First-principles data

orthorhombic Ni6Al5Ge (space group Cmmm)
functional: PET-OMat-S (machine-learned potential)
volume per atom: 12 Å3/atom

orthorhombic Cu2GeS3 (space group Imm2)
functional: DFT (r2SCAN)
a-axis length: 3.745 Å
unit-cell edge length b: 11.10 Å
c: 5.278 Å
D_calc: 4.478 g/cm3
mean nearest-neighbor separation: 2.246 Å
shortest Cu–neighbor distance in the first coordination shell: 2.272 Å
experiment: Cu2GeS3 (tetragonal): density 4.45 g/cm³

orthorhombic BNH5Cl (space group Cmc21)
functional: HLE17
absorption edge at α = 10 μm⁻¹: 8.050 eV
reflectivity at 589 nm: 4.518 %
589 nm refractive index: 1.540
extinction coefficient k at 589 nm: 0.000
193 nm refractive index: 1.705
extinction coefficient k at 193 nm: 0.000

orthorhombic LuCo (space group Cmcm)
functional: DFT (LDA)
remark: doubtful: it includes the strain energy of another functional's geometry
heat of formation: -0.3 eV per atom

tetragonal Sc4BiS3 (space group I4/mmm), +2% uniaxial strain along [110]
functional: MS0
density of states within about 0.2 eV of the Fermi energy: 0.479 states/eV per atom

Hg4PbTe5 (space group R-3m), on the lattice of Cd4PbTe5
functional: HISS
calculated band gap: 0.0 eV

V5Pd (space group C2/m), -2.25% biaxial strain in the (001) plane, other dimensions held
functional: hybrid DFT (HSE06)
calculated band gap: 0.0 eV

monoclinic Ag2CuInS4 (space group C2)
functional: PBEsol+DMFT
largest screened d-shell local moment in the paramagnetic phase: 0.033 μB
largest unscreened (instantaneous) d-shell local moment: 0.471 μB
mass enhancement factor: 1.008

trigonal BaDyO6I (space group P312)
functional: r2SCAN+SOC
highest spin magnetic moment among all atomic sites: 4.802 μB
largest absolute orbital contribution to an atom's magnetic moment: 1.412 μB

PbSb2O6 (space group P-31m), -1.5% biaxial strain in the (0001) plane
functional: DFT (r2SCAN)
volume per atom: 15 Å3/atom
experiment: unstrained PbSb2O6 (P-31m): volume 14.49 Å³/atom (diffraction)

HfZrTaS6, ultrathin sheet, -1.2% biaxial strain in its plane
functional: DFT (PBEsol)
density of states within about 0.2 eV of the Fermi energy: 0.287 states/eV per atom
strain energy per atom: 3.641 meV atom⁻¹
average in-plane stress σ_2D (+ tensile, − compressive): -1.344 N/m

Co2RhNi2Al5 (space group Amm2)
functional: MS1
remark: doubtful: it includes the strain energy of another functional's geometry
heat of formation: -0.8 eV per atom

K2InBiBr6 (space group R3)
functional: MACE-MPA-0 (machine-learned potential)
volume per atom: 41 Å3/atom

tetragonal Cs2TaBr4I2 (space group I4/mmm)
functional: PBEsol+SOC
remark: doubtful: a missing or small moment may come from starting with too little spin, or none
density of states within about 0.2 eV of the Fermi energy: 0.936 states/eV per atom

tetragonal SrPtSn3 (space group I4mm)
functional: PET-OMat-S (machine-learned potential)
volume per atom: 27 Å3/atom

tetragonal YLuAl2O6 (space group P4/mmm)
functional: rev-vdW-DF2
remark: doubtful: it includes the strain energy of another functional's geometry
heat of formation: -3.4 eV per atom

tetragonal Hf3WO8 (space group P-4m2)
functional: DFT (r2SCAN)
volume per atom: 11 Å3/atom

monoclinic Bi3SbO2S4 (space group Cm)
functional: DFT (r2SCAN)
volume per atom: 24 Å3/atom

Hf2S2SeTe (space group Cm), at 2 GPa
functional: r2SCAN+D3(BJ)
remark: doubtful: the gap is so narrow that the bands may be crossed or inverted
calculated E_g^dir: 0.323 eV

hexagonal HfN (space group P-62m), +3% biaxial strain in the (0001) plane, other dimensions held
functional: DFT (PBEsol)
density of states within about 0.2 eV of the Fermi energy: 0.663 states/eV per atom
strain energy per atom: 35.66 meV atom⁻¹
mean in-plane stress σ_∥ (positive = tensile): 14.87 GPa

CaIrGaSn (space group Cmc21)
functional: OFR2
calculated band gap: 0.0 eV

trigonal AgCo4Ni3 (space group P3m1)
functional: hybrid DFT (HSE06)
remark: doubtful: the cell isn't fully relaxed
total magnetic moment per atom: 1.4 μB per atom

Cs3MnO4 (space group I-42m)
functional: hybrid DFT (HSE06)
remark: doubtful: two programs disagree under PBEsol
heat of formation: -1.5 eV per atom

orthorhombic ordered In0.5Ga0.5Bi (space group Pmm2)
functional: OFR2
density of states within about 0.2 eV of the Fermi energy: 0.447 states/eV per atom
avg. Fermi velocity v_F: 9.508 10⁵ m/s

tetragonal ordered Sc0.8In0.2N (space group I4/m)
functional: MACE-MPA-0 (machine-learned potential)
volume per atom: 12 Å3/atom

rhombohedral Ti2PtNiSi2 (space group R3m), -1.2% uniaxial strain along [11-20]
functional: hybrid DFT (HSE06)
calculated band gap: 1.3 eV

ZrTiPt2Si2 (space group P-4m2)
functional: vdW-DF-cx
remark: doubtful: it includes the strain energy of another functional's geometry
heat of formation: -1.0 eV per atom

HgSiSbAs (space group I212121)
functional: PET-MAD-S 1.6 (machine-learned potential)
bulk modulus B: 58 GPa

monoclinic YS2 (space group C2/m)
functional: MACE-MPA-0 (machine-learned potential)
Hill-averaged shear modulus G_H: 22.93 GPa
Young's modulus (Voigt–Reuss–Hill average): 61.95 GPa
ν_H: 0.351
polycrystalline P-wave velocity: 5.245 km s⁻¹
polycrystalline transverse sound velocity: 2.514 km s⁻¹
θ_D from elastic constants: 294.5 K

orthorhombic WAu3 (space group Pmmn)
functional: AM05
volume per atom: 16 Å3/atom

monoclinic MnNb2Se6 (space group C2/m)
functional: r2SCAN+rVV10
remark: not the ground state
density of states within about 0.2 eV of the Fermi energy: 0.250 states/eV per atom
spin polarization near the Fermi level: -38.20 %
highest spin magnetic moment among all atomic sites: 3.444 μB

Al6NP3As2 (space group Pm)
functional: GFN1-xTB (tight binding)
remark: without LO-TO splitting
top zone-centre optical mode: 475 1/cm